DFT results

crystal & symmetry & case & theory & remark & result & experiment \\
\hline
triclinic Sr$_{7}$Cu$_{8}$CoO$_{16}$ & P1 & - & r²SCAN+U & - & volume per atom 13.0 A^3/atom & - \\
tetragonal CuAlSiTe$_{4}$ (121) & I$\bar{4}$ & - & r²SCAN+rVV10 & may be polar & E$_{surf}$ 0.61 J/m^2 & - \\
KLiSe & P4/nmm & - & r²SCAN+rVV10 & - & E$_{form}$ -1.42 eV/atom & - \\
tetragonal LaTaSi (001) & P4/nmm & - & DFT (r2SCAN) & on (001), C next to La, H to La and Si & r2SCAN activation energy for dissociation of adsorbed CH$_{4}$ 1.02 eV; energy barrier for dissociating gaseous CH$_{4}$ on the surface (r²SCAN) 0.902 eV; E$_{FS}$(CH$_{4}$ dissociation, adjacent fragments, r²SCAN) 0.16 eV; transition-state energy E$_{TS}$ for dissociative adsorption of CH$_{4}$ (r²SCAN) 0.90 eV & - \\
rhombohedral Li$_{2}$BaMg$_{2}$Ge$_{2}$ & R$\bar{3}$m & - & r²SCAN+rVV10 & - & K$_{0}$ 41 GPa & - \\
La3HgO2 & P-3m1 & - & DFT (r2SCAN) & - & net spin moment 0.20 μ_B/atom & - \\
K2CoO2 & P21/c & - & DFT (r2SCAN) & - & K$_{0}$ 36 GPa & - \\
tetragonal Cu$_{7}$In$_{8}$SnTe$_{16}$ (101) & I$\bar{4}$ & - & DFT (r2SCAN) & - & E$_{surf}$ 0.21 J/m^2 & - \\
chalcopyrite CuBSe$_{2}$ (102) & - & - & r²SCAN+rVV10 & - & E$_{surf}$ 0.57 J/m^2 & - \\
olivine-type Cd$_{2}$GeO$_{4}$ & Pnma & - & DFT (r2SCAN) & - & E$_{form}$ -1.56 eV/atom & - \\
cubic Na$_{2}$Sn$_{2}$Se$_{3}$ & I2$_{1}$3 & - & r²SCAN+rVV10 & - & volume per atom 26.4 A^3/atom & - \\
RbYP2O7 & P21/c & - & DFT (r2SCAN) & - & volume per atom 16.2 A^3/atom & volume 15.96 Å³/atom (293 K, diffraction) \\
tetragonal Sc$_{4}$SiS$_{3}$ & I4/mmm & interstitial nickel & DFT (r2SCAN) & - & E$_{bind}$ (single Ni interstitial) -1.03 eV; volume change on inserting one Ni atom 11.8 Å^3; net spin moment change of the simulation cell after inserting one nickel atom 0.00 Bohr magnetons & - \\
In2TeSe4 & I4/m & - & r²SCAN+rVV10 & - & E$_{form}$ -0.49 eV/atom & - \\
rhombohedral HgCd$_{2}$O$_{3}$ & R$\bar{3}$m & - & G0W0 from r²SCAN & - & calculated E$_{g}$,dir − E$_{g}$ (G0W0, no excitonic effects) 0.16 eV & - \\
RhCu47Sn16 & Cm & - & DFT (r2SCAN) & - & net spin moment 0.00 μ_B/atom & - \\
1T-PtS$_{2}$ & - & - & hybrid DFT (HSE06) & - & calculated E$_{g}$^dir 2.00 eV & - \\
transjordanite (Ni$_{2}$P) & - & - & r²SCAN+rVV10 & - & calculated energy band gap 0.00 eV & band gap 0 eV (metallic, no gap) \\
orthorhombic Rb$_{2}$Pd$_{3}$Se$_{4}$ & Fddd & - & DFT (r2SCAN) & - & K$_{0}$ 22 GPa & - \\
AlB2-type LuB$_{2}$ & - & - & DFT (r2SCAN) & - & elongation of the Wulff shape 1.07; flatness of the minimum-surface-energy crystal shape 1; weighted surface energy γ̄ (Wulff shape) 2.271 J/m^2; formation energy of a 5 nm nanoparticle -0.566 eV/atom; equilibrium crystal shape (ECS) sphericity Ψ 0.93 & - \\
tetragonal La$_{8}$Pt$_{17}$Sb$_{14}$ & I4cm & - & DFT (r2SCAN) & - & K$_{0}$ 116 GPa & - \\
orthorhombic LaNiSi$_{2}$ (101) & Cmcm & no spin & DFT (r2SCAN) & - & E$_{surf}$ 1.39 J/m^2 & - \\
BaSr4O5 & C2/m & - & HSE06 with spin-orbit coupling where it matters, over all directions & - & electron effective mass 0.53 m0 & - \\
Ag8Nb(BC4N4)7(CN)4 & R3 & - & DFT (r2SCAN) & - & K$_{0}$ 12 GPa & - \\